Simulation summary

We ran GGA-PBEsol on trigonal FeCoO2 [P3m1, #156] (uniaxial strain ε = +0.75% along [0001]) and found that its lattice constant a is 3.047 Å, its lattice parameter c is 13.99 Å, its mass density is 6.503 g/cm^3, its average nearest-neighbor distance is 2.101 Å, its shortest Co nearest-neighbour distance is 2.089 Å and its maximum first-shell Co–neighbour separation r_max is 2.123 Å.

We ran GGA-PBEsol on rhombohedral ScBi2FeO6 [R3, #146] (uniaxial strain ε = +0.75% along [0001]) (remark: not the ground state) and found that its lattice constant a is 5.634 Å, its lattice parameter c is 14.18 Å, its mass density is 7.860 g/cm^3, its average nearest-neighbor distance is 2.054 Å, its shortest Fe nearest-neighbour distance is 1.951 Å and its maximum first-shell Fe–neighbour separation r_max is 2.150 Å.

When unstrained Fe2PO5 (I41/amd) is measured, a = 5.342, c = 12.485 Å (17 K, diffraction). When unstrained Fe2PO5 (Pnma) is measured, the density is 4.18 g/cm³ (single crystal, direct density measurement). When beta-Fe2PO5 [I41/amd] (-0.5% uniaxial strain along [110]) is calculated with r²SCAN, the lattice constant a is 5.332 Å, the lattice parameter c is 12.51 Å, the mass density is 4.158 g/cm^3, the average nearest-neighbor distance is 1.725 Å, the shortest Fe nearest-neighbour distance is 2.051 Å and the maximum first-shell Fe–neighbour separation r_max is 2.064 Å.

We ran GGA-PBE on orthorhombic LaOH [Fddd, #70] (pressure: 3 GPa) and found that its lattice constant a is 7.582 Å, its b is 9.376 Å, its lattice parameter c is 11.46 Å, its mass density is 5.083 g/cm^3, its average nearest-neighbor distance is 2.376 Å and its shortest H nearest-neighbour distance is 2.372 Å.

When orthorhombic Pb2SnS2Te [Immm, #71] (-1.5% biaxial strain parallel to (001)) is calculated with GGA-PBEsol, the lattice constant a is 4.183 Å, the b is 5.958 Å, the lattice parameter c is 12.88 Å, the mass density is 7.502 g/cm^3, the average nearest-neighbor distance is 2.924 Å and the shortest Sn nearest-neighbour distance is 2.894 Å.

When orthorhombic HgPNI2 [Amm2, #38] (pressure: 3 GPa) is calculated with rev-vdW-DF2, the lattice constant a is 3.830 Å, the b is 9.953 Å, the lattice parameter c is 6.959 Å, the mass density is 6.252 g/cm^3, the average nearest-neighbor distance is 2.229 Å and the shortest I nearest-neighbour distance is 3.010 Å.

We ran GGA-PBEsol on Pt3Zn3Sn2 [Pm] and found that its lattice constant a is 5.543 Å, its b is 4.212 Å, its lattice parameter c is 5.788 Å, its mass density is 12.52 g/cm^3, its average nearest-neighbor distance is 2.625 Å and its β (conventional cell) is 91.29 °.

When hexagonal WSeTe [P-6m2, #187] (ordering with P-6m2 symmetry, 0% of pairs unlike) is calculated with rev-vdW-DF2, the lattice constant a is 3.414 Å, the lattice parameter c is 13.62 Å, the mass density is 9.429 g/cm^3 and the average nearest-neighbor distance is 2.644 Å.